Simulation summary

| Compound | Space group | System | Method | Remark | Result | experiment |
|---|---|---|---|---|---|---|
| CdTiP2 | R3m | - | LAK | - | CBM effective mass 1.06 m0 | - |
| TaPt3SSe7 | P3m1 | - | LDA | - | E_f -0.47 eV/atom | - |
| SnSi3C2Ge2 | Pm, No. 6 | at 10 GPa | GFN1-xTB (tight binding) | doubtful: it relaxed to a cell whose proportions differ from the given one's by over 8% | N(E) within ~0.2 eV of EF 0.201 states/eV per atom | - |
| Zn6SeTe5 | P3m1, No. 156 | - | Stillinger-Weber (force field) | - | V/N 27.4 Å³/atom | - |
| Fe4Co3Pd | Im-3m | - | SevenNet-l3i5 (machine-learned potential) | - | V/N 12.5 Å³/atom | - |
| Ga3InSe3S | P3m1, No. 156 | - | PET-OMAD-S+D3(BJ) (machine-learned potential) | - | E_f -0.52 eV/atom | - |
| TiWO4 | Cmmm, No. 65 | +1.5% (001) biaxial strain, out-of-plane dimension fixed | GGA-PBE | - | N(E) within ~0.2 eV of EF 0.649 states/eV per atom; elastic strain energy 7.706 meV atom⁻¹; average in-plane stress (tensile positive) 7.544 GPa | - |
| WTi3Zr3N7 | Cm, No. 8 | - | MACE-MPA-0 (machine-learned potential) | without LO-TO splitting | top zone-centre optical mode 518 cm^-1 | - |
| Ru3WO8 | P2/m, No. 10 | (001) biaxial strain, ε = +4.5% | PET-MAD-S 1.6 (machine-learned potential) | - | V/N 10.9 Å³/atom | - |
| GaIn2P3 | I-4m2, No. 119 | - | GGA-PBE | without LO-TO splitting | top zone-centre optical mode 331 cm^-1 | - |
| ordered Mg0.5Zn0.5O | Fd-3m, No. 227 | - | r²SCAN | - | density ρ 5.313 g cm⁻³; nearest-neighbor distance averaged over all atoms 2.108 Å; cell length a 8.474 Å | - |
| ordered Sn0.25Ge0.75S | Pm, No. 6 | - | LDA | doubtful: it includes the strain energy of another functional's geometry | E_f -0.40 eV/atom | - |
| ReV2NbZr2 | C2/m, No. 12 | (010) biaxial strain, ε = +3% | GGA-PBEsol | - | N(E) within ~0.2 eV of EF 1.163 states/eV per atom; elastic strain energy 20.53 meV atom⁻¹; average in-plane stress (tensile positive) 6.080 GPa | - |
| ordered NbAs0.5P0.5 | Imm2, No. 44 | (001) biaxial strain, ε = -0.8% | MACE-MPA-0 (machine-learned potential) | - | V/N 16.4 Å³/atom | - |
| cubic AlLaO3 | - | (111) biaxial strain, ε = +1.2% | GW (G0W0@PBE) | - | computed E_gap 4.71 eV | unstrained AlLaO3 (amorphous): band gap 5.6 eV |
| MoSeTe | - | two-dimensional (2D) nanosheet | HSE06@PBE | - | EA 3.50 eV | - |
| InCu7O4 | C2/m | - | r²SCAN | - | shortest Cu–neighbor distance in the first coordination shell 1.820 Å; d_max from Cu to its first coordination shell 1.852 Å | - |
| ZrSi2C2Sn | P3m1, No. 156 | - | rev-vdW-DF2 | - | E_f 0.06 eV/atom | - |
| Ba2AgSb | Fm-3m | +1.5% biaxial strain in the (001) plane | SevenNet-l3i5 (machine-learned potential) | - | V/N 38.0 Å³/atom | - |
| InBi2SbSe6 | - | two-dimensional (2D) nanosheet | PBE0@PBE | - | computed direct gap Eg,dir 2.229 eV | - |
| Mn2Na2AsSb | P4mm, No. 99 | under uniaxial strain of +2.4% in the [110] direction | GGA-PBEsol | doubtful: the gap is so narrow that the bands may be inverted | CBM effective mass 2.02 m0 | - |
| PtSnS2Se2 | P2/m, No. 10 | - | PBE+D3(BJ) | - | computed direct gap Eg,dir 0.612 eV | - |
| NbWSi4 | C2/m | +0.75% biaxial strain in the (100) plane | PET-OMat-S (machine-learned potential) | - | elastic strain energy 2.401 meV atom⁻¹; average in-plane stress (tensile positive) 3.354 GPa | - |
| delta-TiN | - | under uniaxial strain of -2.4% in the [111] direction | GFN1-xTB (tight binding) | - | V/N 9.1 Å³/atom | unstrained TiN (Fm-3m): volume 9.51 Å³/atom (diffraction) |